First-principles data

compound & symmetry & case & theory & remark & result & measured \\
\hline
B$_4$Pd & R-3m, rhombohedral & - & DFT (PBEsol) & - & room-temperature resistivity 18 μΩ·cm & - \\
MgCdSe2 & Pmc21 & - & DFT (PBEsol) & - & cell volume per atom 27 Å3/atom & - \\
GaIn$_5$S$_3$Se$_3$ & P3m1, trigonal & under biaxial strain of +2.25% in the (0001) plane, other dimensions fixed & DFT-LDA & - & E$_{strain}$ 8.505 meV atom⁻¹; average in-plane stress (σ$_{xx}$ + σ$_{yy}$)/2 (tensile > 0) 2.221 GPa & - \\
Ir2SbAsSe2 & P21 & - & SCAN & - & effective mass of electrons 0.37 m₀ & - \\
PdV$_5$ & Cmmm, orthorhombic & - & DFT (PBEsol) & - & D(E) averaged from about 0.2 eV below to about 0.2 eV above E$_F$ 0.903 states/eV per atom; Hill shear modulus 79.37 GPa; E$_{VRH}$ 211.1 GPa; ν$_{VRH}$ 0.330; v$_L$ (polycrystal) 6.412 km s⁻¹; transverse elastic wave velocity in the polycrystal 3.232 km s⁻¹ & - \\
Nb$_2$S & P4/nmm, tetragonal & uniaxially strained by +1% along [110] & HSE06+D3(BJ) & - & D(E) averaged from about 0.2 eV below to about 0.2 eV above E$_F$ 0.454 states/eV per atom; E$_{strain}$ 1.870 meV atom⁻¹; stress along the uniaxial loading direction (positive for tension) 3.601 GPa & - \\
La2AgAu & R3m & - & DFT (PBEsol) & - & D(E) averaged from about 0.2 eV below to about 0.2 eV above E$_F$ 1.300 states/eV per atom; average v$_F$ 1.793 10⁵ m/s; elastic tensor component C$_{11}$ 53.69 GPa; elastic tensor component C$_{12}$ 48.29 GPa; elastic tensor component C$_{13}$ 56.38 GPa; elastic tensor component C$_{33}$ 71.95 GPa & - \\
O$_5$Ta$_2$ & Pmmn, orthorhombic & (001) biaxial strain, ε = -2% & HSE03 & - & calculated minimum direct energy gap 4.649 eV & unstrained O5Ta2 (Amm2): band gap 4.0 eV (powder, diffuse reflectance) \\
HSeTl & I4mm, tetragonal & - & rev-vdW-DF2 & - & lowest zone-center optical phonon frequency (negative if imaginary) -28.87 cm⁻¹ & - \\
Na$_2$Rh & Fm-3m, cubic & 1 GPa & DFT (PBEsol) & doubtful; without LO-TO splitting & highest-frequency Γ mode without LO–TO splitting 178 cm⁻¹ & - \\
Li2SrSnTe4 & I-42m & - & BLYP & doubtful: it relaxed to a cell whose proportions differ from the given one's by over 8% & formation energy from the elements -1.0 eV atom⁻¹ & - \\
ordered Mg$_{0.5}$Hg$_{0.5}$S & R-3m, rhombohedral & - & DFT-LDA & - & lowest zone-center optical phonon frequency (negative if imaginary) 59.51 cm⁻¹ & - \\
Ag$_2$Cl$_4$Zn & I-42m, tetragonal & - & PET-OMat-S (machine-learned potential) & - & lowest zone-center optical phonon frequency (negative if imaginary) 30.52 cm⁻¹ & - \\
Na2ThSb2 & P-3m1 & - & PET-OMat-S (machine-learned potential) & - & formation energy from the elements -0.6 eV atom⁻¹ & - \\
gray As & R-3m, rhombohedral & - & HSE06+D3(BJ) & - & D(E) averaged from about 0.2 eV below to about 0.2 eV above E$_F$ 0.030 states/eV per atom & - \\
Ba$_2$C$_3$CdN$_6$ & C2/m, monoclinic & - & DFT-LDA & - & harmonic average of the effective mass of holes over crystal directions 1.150 m₀ & - \\